Calculated properties

compound, space group, case, method, remark, result, measured
Pb3As2O8, No. 12, -, TM, doubtful: it includes the strain energy of another functional's geometry, energy of formation -1.41 eV/atom, "Pb3As2O8 (P21/c): formation enthalpy -1780.2 kJ/mol, or -1.4193 eV/atom (298 K)"
Co6PdRu, No. 25, -, r2SCAN meta-GGA, -, volume 11.8 Å³/atom, -
FeMgIn3, No. 221, -, OFR2, not the ground state; doubtful, calculated band gap 0.00 eV, -
Ga2InPAs2, No. 156, -1.5% (0001) biaxial strain, HSE06 hybrid DFT, -, lattice constant a 4.004 Å; lattice constant c 20.08 Å; density 5.183 g/cm³; mean distance to the nearest neighbour 2.439 Å; shortest distance from As to its first shell of neighbours 2.453 Å; longest distance from As to its first shell of neighbours 2.623 Å, -
Ti2Zr2S7Se, P3m1, -, PET-OMat-S+D3(BJ) (machine-learned potential), without LO-TO splitting, top optical phonon 364 cm-1, -
HfSn7B4N4, No. 8, -, r2SCAN meta-GGA, -, lattice constant a 6.503 Å; lattice constant b 6.218 Å; lattice constant c 13.76 Å; density 6.678 g/cm³; mean distance to the nearest neighbour 2.057 Å; β of the conventional cell 97.72 °, -
V2CrRh9, No. 123, at the lattice parameters of V2CrCo9, MACE-MPA-0 (machine-learned potential), -, bulk modulus 784 GPa, -
Mn3FePt4, P4/mmm, -, rVV10, not the ground state, elastic constant C13 147.4 GPa; elastic constant C33 240.3 GPa; elastic constant C44 96.07 GPa; largest spin moment on one atom 3.837 μB; magnetocrystalline anisotropy (positive for an easy axis) 1.796 meV/atom; magnetocrystalline anisotropy per volume (positive for an easy axis) 19.07 MJ/m³, -
CdHg3Te4, Pmn21, -1.5% biaxial strain in the (001) plane, r2SCAN meta-GGA, -, longest distance from Te to its first shell of neighbours 2.839 Å; strain normal to the (001) plane 1.124 %, -
perovskite KZnF3, -, +2.4% (110) biaxial strain, HSE06@PBE, -, calculated smallest direct gap 7.514 eV, -
Sr4ZnCdSi4O2S12, No. 81, +3% axial strain along [100] at fixed cross-section, HSE06 hybrid DFT, -, "calculated smallest direct gap 4.338 eV; hole mass (harmonic mean over directions) 3.768 m_e; energy relative to the unstrained cell 5.099 meV/atom; uniaxial stress, positive in tension 2.312 GPa", -
Lu2Cu2S5, No. 84, -, r2SCAN meta-GGA, -, calculated band gap 0.00 eV, -
K3Na2AuO2Te, No. 115, "(001) in-plane biaxial strain of +2%, no out-of-plane cell relaxation", HLE17, -, mean electron mass 0.64 m_e, -
rutile NbO2, No. 136, -, r2SCAN meta-GGA, -, lattice constant a 4.940 Å; lattice constant c 2.895 Å; density 5.872 g/cm³; mean distance to the nearest neighbour 2.007 Å, "a = 4.846, c = 3.031 Å (rutile, high-temperature form), density 5.9 g/cm³ (rutile type)"
Au2Cu3, No. 12, -, EAM (force field), -, bulk modulus 122 GPa, -
C5H3BrN2O2, No. 1, pressurized to 4 GPa, rVV10, -, mean electron mass 1.80 m_e, -
ordered Ta2.5Nb2.5Mn, No. 25, "52% unlike-species pairs, Pmm2 ordering", OFR2, doubtful: it includes the strain energy of another functional's geometry, energy relative to the Pmmm order 6.032 meV/atom, -
BaMg2Si2O7, No. 15, [100] axis strained uniaxially by -2%, r2SCAN meta-GGA, -, volume 13.0 Å³/atom, unstrained BaMg2Si2O7 (C2/c): volume 13.19 Å³/atom (diffraction)
Cd2SnO4, No. 12, -, HSE06 hybrid DFT, -, calculated smallest direct gap 1.976 eV, -
MgZnPt6, Fm-3m, -1.6% biaxial strain in the (111) plane, HISS, -, calculated band gap 0.00 eV, -
LaTlS2, P2/m, P2/m order with 67% unlike pairs, GGA-PBEsol, -, density of states within about 0.4 eV of the Fermi level 0.311 states/eV per atom; energy relative to the R-3m order 161.6 meV/atom, -
CoIrAg14, No. 65, -, DFT-LDA, doubtful: it includes the strain energy of another functional's geometry, energy of formation 0.19 eV/atom, -
Sn2Hg3Se2Te3, No. 44, -, GGA-PBEsol, -, density of states within about 0.2 eV of the Fermi level 0.313 states/eV per atom, -
La2Co4GeSb3, No. 115, -, r2SCAN meta-GGA, -, energy of formation -0.51 eV/atom, -
K2Pt4SeS5, Cm, -, HSE06 hybrid DFT, -, energy of formation -0.83 eV/atom, -
ZrTi2Mo, No. 123, -, PET-MAD-S 1.6 (machine-learned potential), -, shear modulus (Hill average) 25.89 GPa; Young's modulus (Hill average) 72.05 GPa; elastic constant C11 170.3 GPa; elastic constant C12 92.79 GPa; elastic constant C13 86.93 GPa; elastic constant C33 133.5 GPa, -
Ba2CaRuS6, I4/m, -, mBEEF, doubtful: it includes the strain energy of another functional's geometry, energy of formation -1.33 eV/atom, -
stannite-type Cu2CdGeTe4, -, +2.4% (001) biaxial strain, SOGGA, -, volume 28.0 Å³/atom, -
Al3GaGe4Se4, No. 166, -, rVV10, -, volume 25.4 Å³/atom, -
Co2Ag2Cu3, No. 160, pressurized to 3 GPa, PBEsol+DMFT, -, largest lasting moment of a d shell in the paramagnet 1.198 μB; largest instantaneous moment of a d shell 1.721 μB; mass enhancement of the quasiparticles 3.260, -
K2SiS3, No. 12, -, HSE06 hybrid DFT, -, volume 28.0 Å³/atom, -
Pb2MgZnS4, No. 25, -, DFT-LDA, -, energy of formation -0.79 eV/atom, -